Formula, Symmetry, Case, Method, Remark, Result, lab value
SnSe2, #122, -, SevenNet-l3i5+D3(BJ) (machine-learned potential), -, volume 30.8 Å³ per atom, SnSe2 (P-3m1): volume = 25.64 Å³/atom (diffraction)
TiSiO4, #65, under uniaxial strain of -1.5% in the [100] direction, GW (G0W0@PBE), -, theoretical smallest direct gap 2.723 eV, -
TaMoC2, #164, -, PET-OMAD-S (machine-learned potential), -, shear modulus (Hill average) 204.1 GPa; Young's modulus (Hill average) 504.9 GPa; elastic constant C11 532.4 GPa; elastic constant C12 157.7 GPa; elastic constant C13 210.3 GPa; elastic constant C33 691.5 GPa, -
Pd2NiBi, Pmma, -, GGA-PBE, -, largest spin moment on one atom 0.000 μB, -
Cu2ZnSnSe4, #121, -, GGA-PBEsol, -, volume 22.7 Å³ per atom, volume = 22.93 Å³/atom (diffraction)
CaCo2SnO6, #155, at a pressure of 6 GPa, GGA-PBEsol, -, change in volume -2.844 %, -
Mn, #213, -, GGA-PBEsol, -, volume 10.5 Å³ per atom, "Mn (I-43m): volume = 12.21 Å³/atom (298 K, diffraction)"
Fe5Pt2Ni3, #123, +1% isotropic strain within the (001) plane, GGA-PBEsol, -, magnetic moment 1.62 μB per atom, -
HfTiSi2O8, #119, -, GGA-PBEsol, doubtful, electron effective mass 3.14 electron masses, -
ordered Ge1.5Si1.5N4, #5, under uniaxial strain of +2.4% in the [100] direction, GGA-PBE, -, lattice constant a 9.657 Å; lattice constant b 6.601 Å; lattice constant c 6.703 Å; density 4.558 g/cm³; mean distance to the nearest neighbour 1.778 Å; shortest distance from Ge to its first shell of neighbours 1.849 Å, -
CsB3C5, #38, -, r2SCAN meta-GGA, -, theoretical band gap 0.00 eV, -
LiC, Immm, +1% biaxial strain in the (010) plane, PBEsol+D3(BJ), -, theoretical band gap 2.87 eV, -
BaPdAgIn2, #107, -, LAK, -, density of states within about 0.2 eV of the Fermi level 0.539 states/eV per atom, -
Mg2CoGe2O7, #113, -, PBE+U, -, lattice constant a 7.819 Å; lattice constant c 5.104 Å, -
wurtzite BeO, #186, +0.5% isotropic strain within the (0001) plane, HSE06@PBE, -, theoretical smallest direct gap 9.394 eV, "unstrained BeO (wurtzite, P63mc): band gap = 10.5 eV (approximate value)"
ordered Hf0.25Ti0.75O2, #47, -, GGA-PBE, -, hole mass (harmonic mean over directions) 2.488 m_e, -